Calculated properties

Formula & Space group & Case & Functional & Result & measured \\
\hline
CdIn₄As₄Se & R3m & - & r2SCAN+rVV10 & magnetic moment per atom 0.00 Bohr magnetons per atom & - \\
La3Sb2S & P-3m1 & - & the RPA on formation and cohesion (on r2SCAN's orbitals) & formation energy E_f at the RPA level -1.66 eV/atom & - \\
delafossite CuGaO₂ & - & - & the RPA on formation and cohesion (on r2SCAN's orbitals) & RPA cohesive energy 4.30 eV/atom; formation energy E_f at the RPA level -1.57 eV/atom & - \\
cesium cobalt fluoride (Cs₃Co₂F₉) & C2/c & - & HSE & formation energy -2.60 eV/atom & - \\
barium strontium oxide (BaSr₄O₅) & C2/m & - & r2SCAN+rVV10 & bulk modulus 91 GPa & - \\
silver tin telluride (AgSn₂Te₃) & Immm & (101)-oriented surface & r²SCAN & surface energy γ 0.32 J m⁻² & - \\
iron antimonide (FeSb₂) & Pnnm & - & r²SCAN & bulk modulus 82 GPa & bulk modulus = 84 GPa (orthorhombic marcasite-type, high-pressure compression experiment) \\
Mg2BiN & Imma & (123) surface & r2SCAN+rVV10 & surface energy γ 0.86 J m⁻² & - \\
antifluorite K₂Te & - & - & HSE & calculated direct gap Eg^dir 3.05 eV & - \\
chromium vanadium tungsten oxide (CrVW₂O₈) & C2/m & - & r2SCAN+U & formation energy -2.30 eV/atom & - \\
Co₃(BO₃)(PO₄) & Cm & - & r2SCAN+U & highest magnetic moment on any atom 2.60 μB; μ_0M_s 0.00 T; lowest energy among non-FM spin configurations, referenced to FM -7 meV per magnetic atom & - \\
strontium europium bismuth oxide (Sr₂EuBiO₆) & P2₁/c & - & r²SCAN & highest magnetic moment on any atom 5.92 μB; μ_0M_s 0.46 T; lowest energy among non-FM spin configurations, referenced to FM 2 meV per magnetic atom & - \\
Cr23C6-type Fe₂₃B₆ & Fm3̄m & - & r²SCAN & magnetic moment per atom 1.98 Bohr magnetons per atom & - \\
Ag₂HgSiSe₄ & I4̄2m & - & HSE & calculated electronic band gap 0.89 eV & - \\
intermetallic FeCo₄Al₃ & R3̄m & - & r²SCAN & magnetic moment per atom 0.68 Bohr magnetons per atom & - \\
Cu3AsS4 & I-42m & - & r²SCAN & formation energy -0.29 eV/atom & Cu3AsS4 (Pmn21): formation enthalpy = -172.2 kJ/mol (powder, 298 K, EMF) \\
intermetallic Ca₂ZnGa₃ & Cm & - & r²SCAN & G 42 GPa; Young's modulus (Y) 101 GPa & - \\
Ti₄CN₃ & R3̄m & - & r²SCAN & calculated electronic band gap 0.00 eV & - \\
Ti2TcHg & P4/mmm & - & r²SCAN & energy release (−ΔE) on reactive uptake of H₂ 1.36 eV per molecule; gravimetric H₂ uptake in the first step 0.26 % & - \\
barium bismuth oxide (BaBi₂O₆) & P3̄1m & - & G0W0 with spin-orbit coupling & calculated electronic band gap 3.24 eV & optical gap = 2.6 eV (diffuse reflectance) \\
HfZr4N5 & I4/m & - & r²SCAN & volume per atom 12.0 Å^3/atom & - \\
NiSb2O4 & P42/mbc & (100) surface & r2SCAN+U & surface energy γ 0.49 J m⁻² & - \\
inverse perovskite Sc₃AlC (100) surface & - & - & r²SCAN & surface energy γ 1.57 J m⁻² & - \\
thallium holmium sulfide (Tl₃HoS₃) & P2₁/m & - & r2SCAN+rVV10 & formation energy -1.18 eV/atom & - \\